Calculated properties

Calculations on interstitial H in Sc5SiS4 (space group I4/m) with r²SCAN yield an interstitial hydrogen binding energy of -0.64 eV, a relaxation volume Ω_rel of an interstitial hydrogen atom of 2.7 Å³ and a net cell magnetic moment change ΔM for one added H atom of 0.00 Bohr magnetons.

With the study of a defect (r²SCAN+rVV10, against HSE06's band edges), we obtain for a zirconium substitutional on antimony (Zr_Sb) in SbS2 (space group #12) a ΔEf of the defect at midgap under optimal growth conditions for its formation of 1.62 eV.

With r²SCAN+rVV10, we obtain for CsCdP (space group #129) a mean atomic volume of 29.0 Å^3/atom.

Calculations on the (001) facet of Ti3AlB4 (space group #47) with the study of adsorption in HSE06 (starting from r²SCAN's structures) yield an OH adsorption energy (HSE06) of -1.90 eV, an Ead of Cl using HSE06 of -2.62 eV and a ΔE_ads(Cl) − ΔE_ads(OH) (HSE06) of -0.719 eV.

Calculations on rhombohedral LaOF with HSE06 yield a calculated min. direct gap of 5.86 eV.

Calculations on Y2(CN2)3 (space group #12) with r²SCAN yield a bulk elastic modulus of 109 GPa.

With r²SCAN+rVV10, we obtain for MnGe2I6 (space group #162) a maximum on-site magnetic moment of 4.54 Bohr magnetons, a μ_0M_s of 0.00 T and a magnetic energy difference ΔE = E_other − EFM (lowest-energy other order) of -1 meV per magnetic atom.

Calculations on the (01-15) facet of Fe2Co2Al (space group #166) with r²SCAN yield an adsorption energy of intact H2O (r²SCAN) of -0.56 eV.

With r²SCAN, we obtain for Cr4OsGaC2 (space group #187) a total magnetic moment per atom of 0.00 μ_B/atom.

With r²SCAN, we obtain for Na2ZrO3 (space group #12) (spin polarization neglected) an E_form of -2.81 eV atom⁻¹. When Na2ZrO3 (C2/c) is measured, the formation enthalpy is -1686 kJ/mol, or -2.913 eV/atom (powder, 298.15 K, hydrofluoric-acid solution calorimetry).

Calculations on Y5SiTe5 (space group #12) with r²SCAN+rVV10 yield a lowest E_f (antisite pair) of 0.90 eV.

Calculations on GdRhIn2 (space group #63) with r²SCAN yield a mean atomic volume of 21.9 Å^3/atom.

Calculations on MgCN3H3 (space group #176) with HSE06 yield a mean atomic volume of 7.9 Å^3/atom.

Calculations on 4H-SiC (space group #186) with HSE06 yield a calculated min. direct gap of 4.37 eV. In the lab, SiC (3C, F-43m) shows a smallest direct gap of 6.0 eV (298 K).

With LDA, we obtain for CaNi3ZnAl (space group #187) a ρ of 6.11 g/cc, a formation energy with respect to competing phases of 37 meV atom⁻¹ and a total density of states (TDOS) at EF of 0.47 per eV per atom.

Calculations on ScGeSe3 (space group R-3) with r²SCAN+rVV10 yield a G of 20 GPa and a Young's modulus of elasticity of 50 GPa.